First-principles data

[revPBE+D3] VAu2 in Cmcm: spin moment of V = 1.77 μB
[DD-r2SCANH with spin-orbit coupling] bytízite (Cu3SbSe3), structure relaxed at the r²SCAN level: theoretical least direct gap = 1.32 eV
[HSEsol] SbTeI in C2/m: lattice constant a = 13.900 Å, lattice constant b = 4.214 Å, lattice constant c = 9.254 Å, cell angle β = 129.46 degrees [experiment: a = 13.698, b = 4.229, c = 9.191 Å (monoclinic, single crystal, single-crystal XRD, on the paper's own axes)]
[revPBE] Sr(NO3)2 in Pa-3: electronic permittivity = 2.37 [experiment: electronic permittivity 2.46]
[HSE06, corrected for spin-orbit coupling] zero-dimensional perovskite Cs4PbBr6 in R-3c: theoretical band gap = 3.96 eV [experiment: optical gap 3.94 eV (single crystal, 295 K, optical absorption)]
[LAK] C15 ScAl2 in Fd-3m: volume = 18.1 Å³ per atom
[optB88-vdW] rock-salt CoO in Fm-3m (remark: without LO-TO splitting): top optical phonon = 372 cm⁻¹ [experiment: highest zone-centre phonon 363.1 cm⁻¹ (distorted rocksalt, antiferromagnetic, single crystal, 8 K, infrared reflectivity)]
[PBE0] body-centered cubic Ag3PO4: lattice constant a = 6.061 Å [experiment: a = 6.013 Å]
[GGA-PBE] K2PdSe10 in Pbam: volume = 31.8 Å³ per atom
[revTPSS] alpha-Al2O3: energy of formation = -3.09 eV per atom [experiment: formation enthalpy -1675 kJ/mol (corundum, 298 K)]
[optB86b-vdW] orthorhombic PdSe2 (remark: the same as without the splitting, since it is a metal in optB86b-vdW): highest phonon at Γ with LO-TO splitting = 199 cm⁻¹
[r2SCAN-L] Cu2ZnGeSe4 in I-4: theoretical least direct gap = 0.10 eV [experiment: band gap 1.38 eV (powder, diffuse reflectance)]